{"formula": "trigonal calcium iridium oxide CaIr2O6", "sg": "P-31m", "xc": "r²SCAN", "volume [A^3/atom]": 12.9}
{"formula": "Li6MoN4", "sg": "P42/nmc", "xc": "r²SCAN", "volume [A^3/atom]": 9.8}
{"formula": "P2TeO7", "sg": "P-1", "xc": "r²SCAN+rVV10", "volume [A^3/atom]": 13.0}
{"formula": "YbGa2", "sg": "P63/mmc", "xc": "r²SCAN", "volume [A^3/atom]": 20.1, "observed": "volume = 20.60 Å³/atom (293 K, diffraction)"}
{"formula": "P2S7", "sg": "P-1", "xc": "r²SCAN+rVV10", "volume [A^3/atom]": 23.9}
{"formula": "tetragonal lithium zinc oxide Li6ZnO4", "sg": "P4_2/nmc", "xc": "r²SCAN", "volume [A^3/atom]": 8.8}
{"formula": "γ-manganese(IV) oxide", "sg": "C2/m", "xc": "r²SCAN+U", "volume [A^3/atom]": 9.7, "observed": "volume = 9.73 Å³/atom (diffraction)"}
{"formula": "trigonal SrV2SiO8", "sg": "P-3", "xc": "r²SCAN", "volume [A^3/atom]": 13.1}
{"formula": "Ba2CaReO6", "sg": "P-1", "xc": "r²SCAN", "volume [A^3/atom]": 14.7, "observed": "Ba2CaReO6 (Fm-3m): volume = 14.66 Å³/atom (diffraction)"}
{"formula": "rhombohedral cesium lutetium sulfide CsLuS2", "sg": "R-3m", "xc": "r²SCAN+rVV10", "volume [A^3/atom]": 27.3}
{"formula": "rhombohedral strontium tin oxide (SrSnO3)", "sg": "R-3c", "xc": "r²SCAN", "volume [A^3/atom]": 13.3, "observed": "SrSnO3 (Pnma): volume = 13.07 Å³/atom (diffraction)"}
{"formula": "monoclinic BaSi7N10", "sg": "Pc", "xc": "r²SCAN", "volume [A^3/atom]": 11.8}
{"formula": "SrB4O6F2", "sg": "P-1", "xc": "r²SCAN", "volume [A^3/atom]": 12.2}
{"formula": "SrIn", "sg": "Fdd2", "xc": "r²SCAN", "volume [A^3/atom]": 34.4}
{"formula": "monoclinic MnV2Se2S2", "sg": "C2/m", "xc": "r²SCAN", "volume [A^3/atom]": 18.5}
{"formula": "monoclinic thallium lanthanum chloride Tl3LaCl6", "sg": "P2_1/c", "xc": "r²SCAN+rVV10", "volume [A^3/atom]": 32.1}
{"formula": "hexagonal titanium aluminum nitride Ti2AlN", "sg": "P6_3/mmc", "xc": "r²SCAN", "volume [A^3/atom]": 13.1}
{"formula": "rhombohedral yttrium bismuth oxide YBi3O6", "sg": "R-3", "xc": "r²SCAN", "volume [A^3/atom]": 17.3}
{"formula": "CrB-type zirconium monosilicide", "xc": "r²SCAN", "volume [A^3/atom]": 17.6, "observed": "volume = 17.49 Å³/atom (diffraction)"}
{"formula": "Ta3O7F", "sg": "Cmmm", "xc": "r²SCAN", "volume [A^3/atom]": 12.2}
{"formula": "shandite Ni3Sn2S2", "xc": "r²SCAN", "volume [A^3/atom]": 16.3, "observed": "volume = 16.25 Å³/atom (diffraction)"}
{"formula": "cubic Ba2CoTeO6", "sg": "Fm-3m", "xc": "r²SCAN+U", "volume [A^3/atom]": 13.6}
{"formula": "Cu(OH)F", "sg": "P21/c", "xc": "r²SCAN+rVV10", "volume [A^3/atom]": 9.6, "observed": "volume = 9.87 Å³/atom (diffraction)"}
{"formula": "monoclinic diantimony triselenide (Sb2Se3)", "sg": "P2_1/m", "xc": "r²SCAN+rVV10", "volume [A^3/atom]": 28.2, "observed": "Sb2Se3 (Pnma): volume = 27.09 Å³/atom (diffraction)"}
{"formula": "Ba5Nb2O10", "sg": "Cmc21", "xc": "r²SCAN", "volume [A^3/atom]": 17.1}
{"formula": "cubic cadmium beryllium selenide Cd3BeSe4", "sg": "P-43m", "xc": "r²SCAN+rVV10", "volume [A^3/atom]": 25.1}
{"formula": "tetragonal ordered MgTe0.5S0.5", "sg": "I-42d", "xc": "r²SCAN+rVV10", "volume [A^3/atom]": 27.4}
{"formula": "cubic lithium gallium rhodium oxide LiGaRh4O8", "sg": "F-43m", "xc": "r²SCAN", "volume [A^3/atom]": 10.9}
{"formula": "triclinic MoN2F4", "sg": "P-1", "xc": "r²SCAN+U+rVV10", "volume [A^3/atom]": 15.7}
{"formula": "cubic ytterbium palladium hydride YbPdH3", "sg": "Pm-3m", "xc": "r²SCAN", "volume [A^3/atom]": 10.1}
{"formula": "cubic silver indium chromium sulfide AgInCr4S8", "sg": "F-43m", "xc": "r²SCAN", "volume [A^3/atom]": 19.2}
{"formula": "alpha-MnMoO4-type chromium(III) vanadate", "sg": "C2/m", "xc": "r²SCAN+U", "volume [A^3/atom]": 11.8, "observed": "volume = 11.66 Å³/atom (293 K, diffraction)"}